Li2PbGeS4 in I-42m by DFT (LDA) => calculated smallest direct gap 2.17 eV
NdGaO3 in Pnma by HSEsol (remark: 4f levels left out) => calculated smallest direct gap 5.91 eV; vs expt.: smallest direct gap 6.29 eV (generalized ellipsometry)
BaV2O6·H2O in P212121, on the r2SCAN structure by an optimally tuned hybrid with spin-orbit coupling => calculated smallest direct gap 6.69 eV
CdP4 in P21/c, using the r²SCAN-relaxed structure by an optimally tuned hybrid with spin-orbit coupling => calculated smallest direct gap 1.14 eV; vs expt.: band gap 0.91 eV
diamond-cubic Ge in Fd-3m, on the r2SCAN structure by QSGW with the vertex => calculated smallest direct gap 0.94 eV
Na2SrGeS4 in R3c, on the r2SCAN structure by PBE0 => calculated smallest direct gap 4.53 eV; vs expt.: optical gap 3.8 eV (at an unstated temperature, from the absorption edge)
Cs2Ag2TiS4 in P42/mcm, r2SCAN+rVV10 optimized structure by HISS => calculated smallest direct gap 3.26 eV
Cs2Hg6S7 in P42nm by vdW-DF-cx => calculated smallest direct gap 0.68 eV; vs expt.: band gap 1.64 eV (direct)
La3CuO2S3 in Pnma by vdW-DF2 => calculated smallest direct gap 1.17 eV
KSi2P3 in C2/c, on the r2SCAN structure by G₀W₀@HSE06 => calculated smallest direct gap 2.23 eV
Cs2W3O9(TeO3) in P63 by r2SCAN+rVV10, corrected for spin-orbit coupling => calculated smallest direct gap 2.96 eV
KTaO3 in Pm-3m by AM05 => calculated smallest direct gap 2.74 eV; vs expt.: smallest direct gap 4.35 eV (single crystal, spectroscopic ellipsometry)
Ga2SnGeS6 in Fdd2 by r2SCAN, corrected for spin-orbit coupling => calculated smallest direct gap 1.44 eV
BaCuSeF in P4/nmm by DFT (LDA) => calculated smallest direct gap 1.27 eV; vs expt.: band gap 3.0 eV (optical measurement)
CsNbB2O6 in Pmn21 by MS2 => calculated smallest direct gap 3.84 eV
wurtzstannite Cu2CdGeS4 by revPBE => calculated smallest direct gap 0.29 eV; vs expt.: band gap 2.0 eV (wurtz-stannite, 300 K, average or recommended value)
NaCl-type KI, r2SCAN+rVV10 optimized structure by DFT-HSE06 => calculated smallest direct gap 5.03 eV; vs expt.: band gap 6.2 eV (rocksalt)
bismoclite (BiOCl) by HSE06+D3 => calculated smallest direct gap 4.19 eV; vs expt.: smallest direct gap 3.5 eV (298 K, optical absorption)
beta-AgI in P63mc, r2SCAN+rVV10 optimized structure by DD-RSH-CAM with spin-orbit coupling => calculated smallest direct gap 3.28 eV; vs expt.: band gap 2.8 eV
argyrodite-type Ag7AsS6, using the r²SCAN-relaxed structure by r2SCAN0 => calculated smallest direct gap 2.35 eV
PtSe2 in P-3m1 by DFT-HSE06 (remark: it relaxed far from the starting structure) => calculated smallest direct gap 1.74 eV
LBO (LiB3O5) by optB88-vdW => calculated smallest direct gap 6.47 eV; vs expt.: band gap 7.75 eV (298 K, direct)
CsHoZnTe3 in Cmcm by DFT-PBE (remark: 4f levels left out) => calculated smallest direct gap 1.40 eV; vs expt.: band gap 2.12 eV (orthorhombic, approximate)
Ba6BiB3S12 in P21/c by HSE06+D3 => calculated smallest direct gap 3.41 eV
KSbSe2 in P-1, r2SCAN+rVV10 optimized structure by LC-ωPBE => calculated smallest direct gap 6.43 eV
orthorhombic LaScO3 in Pnma by RPBE => calculated smallest direct gap 3.91 eV; vs expt.: band gap 6.0 eV (onset of optical conductivity)
alpha-Ti2O3 by DFT-HSE06 => calculated smallest direct gap 1.85 eV
double perovskite La2MgTiO6, using the r²SCAN-relaxed structure by r2SCAN0 => calculated smallest direct gap 6.02 eV
orthorhombic ZnSiN2 in Pna21, on the r2SCAN structure by DD-r2SCANH with spin-orbit coupling => calculated smallest direct gap 5.88 eV
K3Ta2AsSe11 in Cc, r2SCAN+rVV10 optimized structure by r2SCANh => calculated smallest direct gap 2.03 eV
KGaSnSe4 in I222, on the r2SCAN+rVV10 structure by G₀W₀@r2SCAN => calculated smallest direct gap 3.30 eV; vs expt.: KGaSnSe4 (γ, cubic, Pa-3): band gap 2.1 eV
Ca10Ge16B6O51 in Pba2, using the r²SCAN-relaxed structure by DFT-HSE06 => calculated smallest direct gap 5.01 eV